Calculated properties

| compound | space group | case | functional | remark | result | measured |
|---|---|---|---|---|---|---|
| ZnCd₅Te₆ | No. 157 | -2% equibiaxial strain in (0001) | r2SCAN | - | average volume per atom 33.2 Å³/atom | - |
| Ni3Fe | R-3m | - | PBEsol | - | DOS within ~0.2 eV of EF 1.205 states/eV per atom; Fermi velocity averaged over the Fermi surface 2.710 10⁵ m/s; spin polarisation in the vicinity of the Fermi level -65.42 %; highest spin moment of any atom 2.444 Bohr magnetons | Ni3Fe (Pm-3m): ordered moment 2.75 μB (for Fe, neutron diffraction) |
| Al₂GaP₃ | No. 9 | - | GFN1-xTB (tight binding) | - | average volume per atom 21.8 Å³/atom | - |
| Hf2TiO6 | P-3m1 | - | PBE | - | theoretical direct gap Eg,dir 2.072 eV | - |
| spinel ZnIn₂O₄ | No. 227 | - | PBEsol | doubtful | hole eff. mass (directional harmonic avg.) 1.579 m0 | - |
| Bi₂RuTiO₆ | No. 148 | - | PBEsol | doubtful: the gap is so narrow that the bands may be inverted | conduction-band effective mass 0.26 m0 | - |
| Sc₂InN₃ | No. 164 | - | r2SCAN+D3(BJ) | - | total (electronic + ionic) dielectric constant 39.3 | - |
| Cu₂In₂SnSb | No. 115 | +1.5% equibiaxial strain in (001) | PBEsol | - | lattice strain perpendicular to the (001) planes -0.972 % | - |
| MnCoNiGe | No. 216 | - | PBE | - | magnetic moment per atom 1.17 Bohr magnetons per atom | MnCoNiGe (alloy, Fm-3m): saturation moment per atom 1.025 μB (5 K, magnetisation isotherm to 50 kOe) |
| LiGaS₂ | No. 8 | - | PBEsol | - | theoretical density 2.921 g/cm^3; mean distance to the closest neighbouring atom 2.262 angstrom | LiGaS2 (Pna21): density 2.94 g/cm³ (calculated X-ray density) |
| Co₃Zn₂O₈ | No. 186 | - | PBEsol | doubtful: the gap is so narrow that the bands may be crossed or inverted | theoretical VBM–CBM gap 0.08 eV | - |
| SnGeSe2 | Pmc21 | -0.5% biaxial strain in the (001) plane | HSE06@PBE | - | theoretical direct gap Eg,dir 1.387 eV | - |